optB88-vdW gives Si5C [I-4m2] a mean atomic volume of 17 Å^3/atom. PBEsol predicts that LiRh2As [Fm-3m] (at 3 GPa) has a mean atomic volume of 12 Å^3/atom. MACE-MPA-0 (machine-learned potential) predicts that Hf2ZrTiO8 [Pmm2] (at 4.5 GPa) has a mean atomic volume of 11 Å^3/atom. PBEsol predicts that tetragonal ordered Hf$_{0.5}$Zr$_{0.5}$O$_{2}$ [I-4m2] has a mean atomic volume of 14 Å^3/atom. PBE gives LaNi2Ge2 [I4/mmm] a mean atomic volume of 18 Å^3/atom. AM05 gives cubic CaPt$_{2}$Cd [Fm-3m] a mean atomic volume of 18 Å^3/atom. r2SCAN gives proustite (Ag$_{3}$AsS$_{3}$) (-1.2% biaxial strain in the (0001) plane) a mean atomic volume of 22 Å^3/atom. Experiment gives unstrained Ag3AsS3 (R3c) a volume of 20.98 Å³/atom (diffraction). r2SCAN predicts that vacancy-ordered double perovskite Cs$_{2}$SnBr$_{6}$ [Fm-3m] has a mean atomic volume of 37 Å^3/atom.